According to PET-OMAD-S (machine-learned potential), BiF3 (Pnma) has an atomic volume of 13 Å3/atom. As measured, BiF3 (Fm-3m) has a volume of 12.09 Å³/atom (295 K, diffraction).

At the DFT-PBE level, rhombohedral MnW (R-3m, rhombohedral) (remark: not the ground state) shows an atomic volume of 14 Å3/atom.

According to MEAM (force field), AlN (Pa-3) has an atomic volume of 11 Å3/atom. Experiment gives AlN (P63mc) a volume of 10.43 Å³/atom (diffraction).

According to DFT (LDA), trigonal Cd2IP (P3m1, trigonal) (-2.4% biaxial strain in the (0001) plane) has an atomic volume of 29 Å3/atom.